titanium chromium silicide Ti$_2$Cr$_3$Si (space group #194) | r2SCAN | hyperbolic bandwidth: 0.00 eV | C*$_{ab}$: 5 | lightness index L*: 82.8 | a*: -2 | colour coordinate b*: 4 | minimum principal-axis plasma energy ħω_p,min: 3.64 eV
CaCuAl4 (space group Cmcm) | r²SCAN+rVV10, for the best-conducting or the mean polarisation | E$_{pl}$ of the lowest plasmon mode (best-conducting or average polarization): 14.37 eV
CuTi$_2$O$_2$(PO$_4$)$_2$ (space group #14) | r²SCAN+U (remark: without scattering by spins) | r2SCAN+U phonon thermal conductivity in the a direction at 300 K from Boltzmann transport theory: 3.47 W/m·K | r2SCAN+U phonon thermal conductivity in the b direction at 300 K from the Boltzmann transport equation: 3.74 W/m·K | κ$_{ph}$ ∥ c (300 K, BTE, r2SCAN with Hubbard U): 3.31 W/m·K | largest principal value of the r2SCAN+U BTE lattice thermal conductivity tensor at 300 K: 4.00 W/m·K | average κ$_L$ at 300 K without isotope scattering (r2SCAN+U, phonon BTE): 3.65 W/m·K
2H-SnS$_2$ | a model fitted to full electron-phonon transport (PBEsol, on bands fitted to HSE06's) | maximum p-type power factor: 7.6 μW/(cm K²)
CoAsS (space group #198) | a photodiode's simulation (drift-diffusion, with HSE06's gap and AMSET on r²SCAN's bands) (remark: for evenly absorbed light, since the calculation absorbs none) | bandwidth (BW) as a photodiode: 2.32 GHz | saturation photocurrent per unit area: 700.0 A/cm²
barium neptunium oxide Ba$_2$NpO$_5$ (space group #15), gap: own, wavelength: 248, period: 100, width: 30, height: 150 | r²SCAN, with independent particles | thin-film refractive index (n) at λ = 248 nm: 2.34 | thin-film extinction coefficient (k) at λ = 248 nm: 0.51
strontium manganese arsenide Sr$_4$MnAs$_4$ (space group #137) | r2SCAN | magnetic moment per atom: 0.33 μB per atom
intermetallic Ca$_2$LaZn (space group #139) | r²SCAN+rVV10 | bulk modulus K: 28 GPa
ZrGeSb (space group #129) | PBEsol | formation energy from the elements: -0.68 eV per atom
chalcopyrite LiGaTe2 (space group I-42d) | at 0 K, r²SCAN+rVV10 | maximum clamped Pockels coefficient r^S: 5.19 pm/V | largest product of refractive index cubed and clamped Pockels coefficient: 89.0 pm/V | best-direction ratio of clamped n³r to the dielectric constant along the field: 9.95 pm/V
L12 TiPd$_3$ (space group #221) | r2SCAN | electrical resistivity due to phonon scattering at 300 K in the direction of highest conductivity (r²SCAN plus any spin-orbit coupling correction): 12.84 μΩ·cm
intermetallic CaPdCu (space group #74) | r2SCAN | theoretical bandgap: 0.00 eV
Ag2BeSiSe4 (space group I-4) | HSE06, with r²SCAN's spin-orbit correction | theoretical photodiode band gap: 2.40 eV
strontium calcium uranium nitride SrCa$_2$UN$_4$ (space group #42) | r2SCAN | mass density: 6.10 g/cm³ | E$_{hull}$ (compound itself excluded from the hull): 35 meV/atom | cohesive energy per atom: 5.22 eV per atom
scandium telluride Sc$_3$Te$_4$ (space group #65) | r2SCAN | modulus of rigidity: 34 GPa | elastic modulus (E): 82 GPa
SrPd2Bi2 (space group P21/m) | r²SCAN+rVV10 | mass density: 9.48 g/cm³ | E$_{hull}$ (compound itself excluded from the hull): -15 meV/atom | cohesive energy per atom: 3.80 eV per atom | DOS at the Fermi level: 0.41 per eV per atom
Al4CO4 (space group Cmc21) | DD-r²SCANH | theoretical bandgap: 6.62 eV
LiBaSb (space group P63/mmc) | Boltzmann equation in r²SCAN | lattice thermal conductivity anisotropy ratio κ$_{max}$/κ$_{min}$ at 300 K (BTE, r2SCAN): 1.17 | minimum over directions of the lattice thermal conductivity κ$_l$ at 300 K from r2SCAN Boltzmann transport: 3.15 W/m·K | mean relative phonon linewidth at 300 K (r2SCAN): 0.8 % | r2SCAN BTE lattice thermal conductivity at 300 K, averaged over x, y and z: 3.50 W/m·K
Fe3Pd8 (space group I4/mmm) | r2SCAN | modulus of rigidity: 64 GPa | elastic modulus (E): 171 GPa
intermetallic Li$_2$PdIn (space group #216) | r2SCAN | magnetic moment per atom: 0.00 μB per atom
terbium palladium antimonide TbPdSb$_2$ (space group #129) | r2SCAN | r2SCAN plasma frequency: 4.62 eV | r2SCAN resistivity of a square wire of width 8 nm at 300 K: 49.8 μΩ·cm | phonon-limited resistivity at 77 K from the Ziman formula (r2SCAN): 9.13 μΩ·cm | Drude mean free time of electrons at 300 K from the r2SCAN functional: 5.3 fs | phonon-limited temperature coefficient of resistivity α (r2SCAN, 300 K): 0.343 % per K | ratio of the largest to the smallest principal resistivity: 3.14
MgP4 (space group P21/c) | r2SCAN | mean atomic volume: 19.7 Å3/atom [experiment: volume = 19.46 Å³/atom (diffraction)]
KSi$_3$As$_3$ (space group #55) | an independent-particle absorption spectrum (r²SCAN, shifted to G0W0's gap) (remark: by direct transitions alone, 0.06 eV above the indirect gap) | photon energy at which the absorption coefficient reaches 1 μm⁻¹: 2.45 eV
AlGeO3 (space group P-31m) | an optimally tuned hybrid (PBE-based) | SR exact-exchange weight from optimal tuning: 31.3 % | Wannier spread Ω of the orbital used for tuning: 0.85 Å²
tialite (Al$_2$TiO$_5$) | DD-r²SCANH | bandgap difference (lowest direct − fundamental, DD-r2SCANH): 0.25 eV
spinel Ni$_2$GeO$_4$ | r²SCAN+U+rVV10 | theoretical bandgap: 2.81 eV
MgSbF$_5$ (space group #14) | an optimally tuned hybrid (PBE-based) | SR exact-exchange weight from optimal tuning: 47.7 % | Wannier spread Ω of the orbital used for tuning: 4.52 Å²
BiCuTe2 (space group Pnma) | r2SCAN | bulk modulus K: 36 GPa
In$_2$(CN$_2$)$_3$ (space group #167) | Boltzmann equation in r²SCAN | r2SCAN BTE coherent share of κ$_{lat}$ at 300 K: 9.45 % | lattice thermal conductivity anisotropy ratio κ$_{max}$/κ$_{min}$ at 300 K (BTE, r2SCAN): 1.93 | minimum over directions of the lattice thermal conductivity κ$_l$ at 300 K from r2SCAN Boltzmann transport: 3.41 W/m·K | mean relative spectral width of the phonon modes at 300 K from Boltzmann transport theory at the r²SCAN level: 2.49 % | r2SCAN direction-averaged lattice thermal conductivity κ$_L$ at 300 K: 4.47 W/m·K
Gd$_4$AsSe$_3$ (space group #166) | r2SCAN | formation energy from the elements: -2.00 eV per atom
antiperovskite Sc3InC (space group Pm-3m), (210) surface | r2SCAN | work function φ: 3.28 eV
yttrium indium oxide YInO$_3$ (space group #185) | r2SCAN | mass density: 5.96 g/cm³ | E$_{hull}$ (compound itself excluded from the hull): 4 meV/atom | cohesive energy per atom: 5.85 eV per atom